First-principles data

r2SCAN meta-GGA gives ferroelectric LiTaO₃ in R3c, rhombohedral (ε_[0001] = -3%, uniaxial) an average volume per atom of 10.4 A^3/atom. Experimentally, unstrained LiTaO3 (R3c) has a volume of 10.57 Å³/atom (293 K, diffraction).

DFT (PBEsol) predicts that CaRuO₄ in I4₁/a, tetragonal (+1% biaxial strain parallel to (001)) has an average volume per atom of 12.8 A^3/atom.

HISS predicts that Hf2RhAu3 in P4mm (-1% uniaxial strain along [110]) has an average volume per atom of 17.6 A^3/atom.

r2SCAN+rVV10 predicts that Ni2Ge in P63/mmc (-0.5% biaxial strain in the (11-20) plane) has an average volume per atom of 11.3 A^3/atom.

r2SCAN meta-GGA predicts that Rb₄HClBr₂ in P2/m, monoclinic has an average volume per atom of 37.1 A^3/atom.

r2SCAN meta-GGA predicts that AgCuAl₂ in Cmme, orthorhombic has an average volume per atom of 14.8 A^3/atom.

HSE06 hybrid DFT gives VInF₃ in Pm-3m, cubic (-2% biaxial strain parallel to (111)) an average volume per atom of 14.7 A^3/atom.

r2SCAN+D3(BJ) predicts that CuAl4InO8 in R3m has an average volume per atom of 9.9 A^3/atom.

r2SCAN+SOC gives SnCd₂Hg₂Se₅ in I-4m2, tetragonal an average volume per atom of 30.7 A^3/atom.

DFT-LDA predicts that AlNb2B6 in P6/mmm has an average volume per atom of 8.6 A^3/atom.

r2SCAN meta-GGA predicts that CsAgI₂ in P4/nmm, tetragonal has an average volume per atom of 43.3 A^3/atom.

r2SCAN meta-GGA predicts that Sc₃Zr₂TiCo₆ in Cmmm, orthorhombic (-2.4% biaxial strain parallel to (001)) (remark: doubtful) has an average volume per atom of 15.0 A^3/atom.